Calculated properties

Formula; Space group; System; Method; Remark; Result; experiment
LuScCu2O2Se2; P4mm; -; HSE06; doubtful; harmonic mean of the directional hole effective masses 0.530 m0; -
Ti4IrRh3As4; P-43m; -; r2SCAN; -; "harmonic mean of the directional hole effective masses 0.520 m0; VRH shear modulus G 63.28 GPa; Young's modulus (Voigt–Reuss–Hill average) 169.3 GPa; elastic constant C11 235.3 GPa; elastic constant C12 143.9 GPa"; -
LiY2RuO6; P2_1/c; -; r2SCAN; doubtful; harmonic mean of the directional hole effective masses 2.282 m0; -
Rb5LiSbAs; R3m; -; LAK; -; harmonic mean of the directional hole effective masses 1.356 m0; -
Li2CaPH; Cmcm; -; PBEsol; -; harmonic mean of the directional hole effective masses 0.395 m0; -
HfO2; Pa-3; in the PtO2 lattice; PBEsol; -; "harmonic mean of the directional hole effective masses 0.906 m0; median energy of optical excitations 8.909 eV"; -
BaCuSbTe3; P21/m; -; PBEsol; doubtful; harmonic mean of the directional hole effective masses 0.863 m0; -
CClAs; I4mm; at a pressure of 1.5 GPa; HSE06+D3; doubtful; harmonic mean of the directional hole effective masses 0.998 m0; -
NaGaGeSe4; I-4; -; PBEsol; -; "harmonic mean of the directional hole effective masses 1.191 m0; VRH shear modulus G 9.99 GPa; Young's modulus (Voigt–Reuss–Hill average) 25.87 GPa; elastic constant C11 40.45 GPa; elastic constant C12 11.29 GPa"; -
NiSeO3; Pnma; -1.5% equibiaxial strain in (001); HSE06; not the ground state; "harmonic mean of the directional hole effective masses 2.580 m0; highest spin moment of any atom 1.765 μB; ΔE vs. the undeformed cell 2.817 meV/atom; average in-plane stress (σ_xx + σ_yy)/2 (tensile > 0) -2.790 GPa"; unstrained NiSeO3 (Pnma): ordered moment = 2.11 μB (for Ni, 2.3 K, neutron powder diffraction)
C12H12S4; P21/c; at 2 GPa; r²SCAN+D3(BJ); -; harmonic mean of the directional hole effective masses 0.703 m0; -
Li5NI2; Immm; -; TASK; doubtful; harmonic mean of the directional hole effective masses 4.500 m0; -
TlCaSbCl6; P312; -; r2SCAN; -; harmonic mean of the directional hole effective masses 1.525 m0; -
W2Mo2SSe7; P3m1; -; r²SCAN+rVV10; -; harmonic mean of the directional hole effective masses 1.152 m0; -
K2Ge2Br4ICl; Pm; -; HSE06; doubtful; harmonic mean of the directional hole effective masses 1.128 m0; -
Ca2CrO3Cl; P4/nmm; -; HSE12; -; "harmonic mean of the directional hole effective masses 1.304 m0; highest spin moment of any atom 2.513 μB"; -
C9H7N5; P-1; at a pressure of 4.5 GPa; r²SCAN+D3(BJ)-ATM; doubtful; harmonic mean of the directional hole effective masses 2.687 m0; -
Li5AgS4; C2/m; -; r2SCAN; doubtful; harmonic mean of the directional hole effective masses 1.481 m0; -
Mg2TiO4; Imma; -1.6% biaxial strain in the (010) plane; PBEsol; doubtful; harmonic mean of the directional hole effective masses 2.047 m0; -
CdCu2I4; I-42m; -; PBEsol; -; "harmonic mean of the directional hole effective masses 0.540 m0; VRH shear modulus G 9.92 GPa; Young's modulus (Voigt–Reuss–Hill average) 25.74 GPa; elastic constant C11 31.26 GPa; elastic constant C12 20.24 GPa"; -
Pb2SnTi3O9; P4/mmm; -; PBEsol; -; harmonic mean of the directional hole effective masses 0.421 m0; -
CaS2; Pa-3; -; OFR2; -; harmonic mean of the directional hole effective masses 1.097 m0; -
NaHSe; P2_1/m; [001]–[010] shear strain: +1.5%; PBEsol; -; "harmonic mean of the directional hole effective masses 0.564 m0; ΔE vs. the undeformed cell 0.066 meV/atom; stress in shear 0.076 GPa"; -
MgSc2Se4; I-4; -; PBEsol; -; "harmonic mean of the directional hole effective masses 2.839 m0; VRH shear modulus G 7.76 GPa; Young's modulus (Voigt–Reuss–Hill average) 20.86 GPa; elastic constant C11 26.99 GPa; elastic constant C12 19.55 GPa"; -